{"compound": "cinnabar HgTe", "space_group": "P3_121, #152", "method": "BLYP", "computed energy gap [eV]": 0.38, "experiment": "HgTe (zincblende, F-43m): band gap = 0.0 eV (298 K, zero-gap, direct)"}
{"compound": "LiAlSe2", "space_group": "Pna2_1, #33", "method": "DFT (LDA)", "computed energy gap [eV]": 3.25, "experiment": "band gap = 3.6 eV (powder, optical band gap)"}
{"compound": "MgCd2S3", "space_group": "P6_3mc, #186", "method": "LAK", "computed energy gap [eV]": 2.48}
{"compound": "Al5GaN6", "space_group": "P31m", "method": "DFT-r2SCAN", "computed energy gap [eV]": 4.39}
{"compound": "orthorhombic ZnGeN2", "space_group": "Pna21", "system": "+2.4% biaxial strain in the (010) plane", "method": "HSE06@PBE", "computed energy gap [eV]": 2.65, "experiment": "unstrained ZnGeN2 (beta-NaFeO2-type orthorhombic, Pna21): band gap = 3.4 eV (powder, UV-vis diffuse reflectance)"}
{"compound": "BaAl2TiO6", "space_group": "P4/mmm, #123", "method": "DFT-HSE06", "computed energy gap [eV]": 1.29}
{"compound": "8H-SiC", "system": "started as P63mc (form 1)", "method": "HSE06@PBE", "computed energy gap [eV]": 2.68, "experiment": "band gap = 2.86 eV (8H, indirect, exciton gap)"}
{"compound": "Bi2InGaO6", "space_group": "P-6m2", "method": "PBEsol0", "computed energy gap [eV]": 2.97}